Simulation summary

At the revPBE level, SrAg2Sn2 (I4/mmm) shows a mean atomic volume of 27.4 A^3/atom. When it is measured, the volume is 25.58 Å³/atom (diffraction).